Computed values

alpha-CsCl in Pm-3m, -0.5% biaxial strain in the (111) plane | PBEsol | lowest optical-branch frequency at the BZ center (negative for an imaginary mode) 91.24 cm^-1 | relative permittivity ε_r (electronic contribution, averaged over directions) 2.996 | static refractive index n(0) averaged over directions 1.731 | optical birefringence (extraordinary minus ordinary) -0.003; vs experiment: unstrained CsCl (Pm-3m): electronic permittivity = 2.6, refractive index = 1.712 (at 300 nm)
GeSiN2O in Cm, monoclinic, -1.2% biaxial strain in the (001) plane | AM05 | elastic strain energy 3.365 meV/atom | average of the two in-plane principal stresses (tension taken as positive) -3.396 GPa
RuCo2 in P-3m1, trigonal | PBEsol (remark: not the ground state) | formation energy per atom 0.19 eV/atom
InGaAl2P4 in P3m1, trigonal | SevenNet-l3i5 (machine-learned potential) | mean atomic volume 22.1 Å3/atom
Al6PAs5 in Pm, monoclinic, -1.5% biaxial strain in the (001) plane | PBE | m_h* (harmonic average over directions) 0.266 m_e
B2 MgLu in Pm-3m | PBE | DOS within ~0.2 eV of E_F 1.104 states/eV per atom | mean carrier speed at the Fermi energy 3.764 10⁵ m/s | directionally averaged bare plasma frequency 4.729 eV | directionally averaged resistivity–mean free path product 10.21 10⁻¹⁶ Ω m²
BaSrZrSnO6 in F-43m | HSE06@PBE | calculated minimum direct energy gap 6.123 eV
TaNb3CN3 in Pmm2, orthorhombic | PBEsol | cell parameter a 2.853 Å | unit cell dimension b 2.959 Å | lattice parameter c 10.22 Å | calculated density 9.886 g/cm³ | average nearest-neighbour interatomic distance 2.210 Å | shortest N nearest-neighbour distance 2.198 Å